Calculated properties

At the DFT-PBEsol level, orthorhombic NbWMo₂Si₈ (space group Pmmm, orthorhombic) shows a DOS within ~0.4 eV of EF of 0.227 states/eV per atom, a G_Hill of 169.5 GPa, an isotropic Young's modulus in the Voigt–Reuss–Hill (VRH) scheme of 401.7 GPa, a Poisson's ratio from the Hill-averaged bulk and shear moduli of 0.185, an isotropic aggregate VP of 7.876 km s⁻¹ and a transverse sound velocity vt of the polycrystalline aggregate of 4.898 km s⁻¹.
At the PET-OMAD-S (machine-learned potential) level, PbMg4Te2SSe2 (space group Cm) shows a transverse sound velocity vt of the polycrystalline aggregate of 2.423 km s⁻¹ and an elastic-constant Debye temperature TD of 280.0 K.
According to r2SCAN+D3(BJ)-ATM, rhombohedral Sr₂ScNbO₆ (space group R3̄, rhombohedral) has a computed minimum direct energy gap of 3.650 eV.
According to DFT (r2SCAN), PdRuF6 (space group R-3) has a lattice parameter a of 5.030 Å, a cell parameter along the c axis of 14.19 Å, a mass per unit volume of 5.152 g/cm3, a mean nearest-neighbour distance of 1.954 Å, a minimum distance from Pd to its nearest neighbors of 2.157 Å and a longest Pd bond length in the first coordination shell of 2.157 Å.
According to TM, rock-salt InTe (biaxially strained by +2.4% in the (111) plane, cell otherwise fixed) has a computed energy gap of 0.00 eV. Experimentally, unstrained InTe (tetragonal TlSe-type, I4/mcm) has a band gap of 0.4 eV (77 K, scanning tunnelling spectroscopy).
According to DFT (r2SCAN), monoclinic Cd₂Zn (space group C2/m, monoclinic) (remark: without LO-TO splitting) has a highest-frequency Γ mode without LO–TO splitting of 163 cm⁻¹.
According to DFT-PBEsol, GeSn2C3 (space group P3m1) has a hole effective mass (harmonic mean over directions) of 0.309 m_0, a G_Hill of 100.1 GPa, an isotropic Young's modulus in the Voigt–Reuss–Hill (VRH) scheme of 244.6 GPa, a C11 of 286.5 GPa and a C12 of 87.14 GPa.
At the DFT (LDA) level, Mg2ZnBN3 (space group P63/mmc) shows a V/N of 11.8 Å3/atom.
According to optB88-vdW, AuRhO2 (space group P63/mmc) (remark: doubtful) has a hole effective mass (harmonic mean over directions) of 4.049 m_0.
According to PET-OMAD-S (machine-learned potential), Na2BaSrP2 (space group P-4m2) has a G_Hill of 9.68 GPa, an isotropic Young's modulus in the Voigt–Reuss–Hill (VRH) scheme of 26.30 GPa, a C11 of 43.25 GPa, a C12 of 28.86 GPa, a C13 of 19.48 GPa and a C33 of 57.14 GPa.
According to DFT-PBEsol, tetragonal CuTlGeS₄ (space group I4̄, tetragonal) has a C13 of 32.37 GPa, a C33 of 53.11 GPa, a C44 of 28.84 GPa, a Poisson's ratio from the Hill-averaged bulk and shear moduli of 0.284, an isotropic aggregate VP of 3.549 km s⁻¹ and a transverse sound velocity vt of the polycrystalline aggregate of 1.950 km s⁻¹.
According to DFT-PBEsol, tetragonal Zn₂SnSe₄ (space group I4̄, tetragonal) (at 1.5 GPa) (remark: without LO-TO splitting) has a highest-frequency Γ mode without LO–TO splitting of 245 cm⁻¹.
At the hybrid DFT (HSE06) level, GaAl3N4 (space group R3m) (at 4 GPa) shows a computed minimum direct energy gap of 4.626 eV. Measurements on Al0.75Ga0.25N (alloy, wurtzite, P63mc) find a band gap of 5.25 eV (film, 300 K, deep-UV photoluminescence).
At the DFT (r2SCAN) level, rhombohedral Hf₂In₂N (space group R3̄m, rhombohedral) shows a V/N of 18.6 Å3/atom.
At the MS2 level, orthorhombic Cs₂PdPt₂Se₄ (space group Fmmm, orthorhombic) shows a me* of 1.12 m_0.
According to rVV10, trigonal SnPt₂Se₆ (space group P3̄m1, trigonal) has a formation energy per atom of -0.33 eV per atom.